{"formula": "B2S(116) slab", "sg": "No. 141", "xc": "r2SCAN meta-GGA", "surface formation energy [J/m²]": 1.87}
{"formula": "cadmium polonide", "sg": "No. 136", "xc": "r2SCAN meta-GGA", "formation enthalpy [eV per atom]": -0.32}
{"formula": "Ba8V7O22", "sg": "No. 12", "xc": "a test of r2SCAN+U's magnetic order (no splitting calculated)", "remark": "not an altermagnet", "average altermagnetic spin splitting (HSE06) [eV]": 0.000}
{"formula": "HfNbMnFe3", "sg": "No. 160", "xc": "r2SCAN meta-GGA", "theoretical density [g cm⁻³]": 9.59, "energy relative to competing phases [meV/atom]": 33, "cohesive energy per atom [eV per atom]": 5.13, "DOS(EF) [per eV per atom]": 0.55}
{"formula": "Ta4Ge", "sg": "Pmn21", "xc": "r2SCAN meta-GGA", "theoretical density [g cm⁻³]": 15.22, "energy relative to competing phases [meV/atom]": 72, "cohesive energy per atom [eV per atom]": 7.33, "DOS(EF) [per eV per atom]": 0.63}
{"formula": "YCoTiI7", "sg": "No. 2", "xc": "r2SCAN+U+rVV10", "formation enthalpy [eV per atom]": -1.00}
{"formula": "Li2LaV2O6", "sg": "No. 123", "xc": "r2SCAN meta-GGA", "calculated band gap Eg [eV]": 0.00}
{"formula": "Ba2FeCrO5", "sg": "No. 51", "xc": "r2SCAN+U", "magnetization M [μB/atom]": 0.00}
{"formula": "Ca2MnV3O6", "sg": "No. 12", "xc": "HSE06 hybrid DFT", "calculated band gap Eg [eV]": 2.60}
{"formula": "Ru2CrGa", "sg": "No. 225", "case": "double counting: fixed, kelvin: 600", "xc": "PBEsol+DMFT at 600 K with a fixed double counting, paramagnetic", "charge gap of the paramagnetic DMFT solution [eV]": 0.0, "DMFT quasiparticle mass enhancement m*/mb": 2.40, "γ per formula unit (DMFT) [mJ/(mol K²)]": 19.7, "long-lived local magnetic moment (DMFT) [μB]": 1.50, "DMFT instantaneous local magnetic moment [μB]": 2.38}
{"formula": "RhVS4", "sg": "P-1", "xc": "r2SCAN+rVV10", "theoretical density [g cm⁻³]": 4.64, "energy relative to competing phases [meV/atom]": 94, "cohesive energy per atom [eV per atom]": 4.59, "DOS(EF) [per eV per atom]": 0.10}
{"formula": "TiVGa(11-20) slab", "sg": "No. 194", "xc": "DFT (PBEsol)", "surface formation energy [J/m²]": 2.24}
{"formula": "W5Si3-type pentavanadium trisilicide", "xc": "r2SCAN meta-GGA", "rigidity modulus [GPa]": 130.2, "modulus of elasticity in tension [GPa]": 323, "measured": "shear modulus = 101 GPa, Young's modulus = 257 GPa (D8m)"}
{"formula": "Sc2GaB2", "sg": "No. 65", "xc": "r2SCAN meta-GGA", "average volume per atom [Å^3/atom]": 13.3}
{"formula": "CaMn3Pt2", "sg": "No. 191", "xc": "r2SCAN meta-GGA", "theoretical density [g cm⁻³]": 8.82, "energy relative to competing phases [meV/atom]": 80, "cohesive energy per atom [eV per atom]": 4.44, "DOS(EF) [per eV per atom]": 0.26}
{"formula": "Be15SiB2C6", "sg": "No. 115", "xc": "G0W0 with the Wannier-Mott model (from r2SCAN)", "remark": "with the binding by the Wannier-Mott model", "lowest direct excitonic transition energy from G₀W₀ and the Bethe–Salpeter equation [eV]": 1.32}
{"formula": "Sc2Se3", "sg": "C2/m", "xc": "r2SCAN+rVV10", "theoretical density [g cm⁻³]": 4.57, "cohesive energy per atom [eV per atom]": 5.28, "measured": "Sc2Se3 (Fddd): cohesive energy = 4.91 eV per atom (heats of formation); Sc2Se3 (Sc2S3 type, orthorhombic, Fddd): density = 4.55 g/cm³ (298 K)"}
{"formula": "NaCd6Al5As4S8", "sg": "No. 160", "xc": "r2SCAN+rVV10", "magnetization M [μB/atom]": 0.00}
{"formula": "lanthanum niobate", "sg": "No. 14", "xc": "r2SCANh", "calculated minimum direct energy gap [eV]": 4.71, "theoretical density [g cm⁻³]": 5.98, "energy relative to competing phases [meV/atom]": 27, "measured": "LaNbO4 (monoclinic fergusonite, C2/c): band gap = 4.35 eV (powder, UV-vis diffuse reflectance); LaNbO4 (monoclinic, C2/c): density = 5.906 g/cm³ (powder, X-ray density, XRD unit cell)"}
{"formula": "MnCd", "sg": "No. 221", "xc": "r2SCAN meta-GGA", "remark": "the magnetic order is undecided", "magnetization M [μB/atom]": 2.06}
{"formula": "Co3Si5", "sg": "No. 12", "xc": "r2SCAN+DMFT at 600 K with a fixed double counting, paramagnetic", "charge gap of the paramagnetic DMFT solution [eV]": 0.0, "DMFT quasiparticle mass enhancement m*/mb": 1.10, "γ per formula unit (DMFT) [mJ/(mol K²)]": 4.0, "maximum root-mean-square z component of the instantaneous local moment in DMFT [μB]": 1.28, "largest screened local moment along one axis from paramagnetic DMFT [μB]": 0.07}
{"formula": "RuWO4", "sg": "P21212", "xc": "r2SCAN+U", "K0 [GPa]": 247}
{"formula": "MgRu", "sg": "P21", "xc": "r2SCAN meta-GGA", "average volume per atom [Å^3/atom]": 15.8}
{"formula": "Ti4Mn3Al", "sg": "No. 123", "case": "double counting: fixed, bands: pbesol, kelvin: 600", "xc": "PBEsol+DMFT at 600 K with a fixed double counting, paramagnetic", "charge gap of the paramagnetic DMFT solution [eV]": 0.0, "DMFT quasiparticle mass enhancement m*/mb": 1.58, "γ per formula unit (DMFT) [mJ/(mol K²)]": 26.3, "largest screened local moment along one axis from paramagnetic DMFT [μB]": 1.16, "maximum root-mean-square z component of the instantaneous local moment in DMFT [μB]": 2.29}
{"formula": "barium aluminosilicate", "sg": "No. 147", "xc": "the RPA on formation and cohesion (on r2SCAN's orbitals)", "E_f (RPA) [eV per atom]": -3.33, "RPA atomization energy per atom [eV per atom]": 6.16, "measured": "BaAl2Si2O8 (phase not stated): formation enthalpy = -4222.1 kJ/mol (298 K)"}
{"formula": "RuV2O5", "sg": "No. 2", "xc": "r2SCAN+U", "remark": "the magnetic order is undecided", "magnetization M [μB/atom]": 0.25}
{"formula": "BaIrO5", "sg": "No. 2", "xc": "r2SCAN+rVV10", "magnetization M [μB/atom]": 0.00}
{"formula": "La5V14Al12", "sg": "No. 115", "xc": "r2SCAN meta-GGA", "theoretical density [g cm⁻³]": 4.94, "cohesive energy per atom [eV per atom]": 4.31, "DOS(EF) [per eV per atom]": 0.736}
{"formula": "Ni3PdP2", "sg": "No. 189", "xc": "r2SCAN meta-GGA", "weight gain in the first step of sulfur uptake [%]": 2.8}
{"formula": "Y2IrSe5", "sg": "No. 5", "xc": "r2SCAN+rVV10", "magnetization M [μB/atom]": 0.00}
{"formula": "Be2SiON2", "sg": "C2", "xc": "r2SCAN meta-GGA", "average volume per atom [Å^3/atom]": 7.8}
{"formula": "BaFeCo8Si4", "sg": "No. 140", "case": "double counting: fixed, bands: pbesol, kelvin: 600", "xc": "PBEsol+DMFT at 600 K with a fixed double counting", "magnetic-ion character at the poorer band edge in DMFT, set to 0 if gapless or if a wide band determines the gap [%]": 0.00}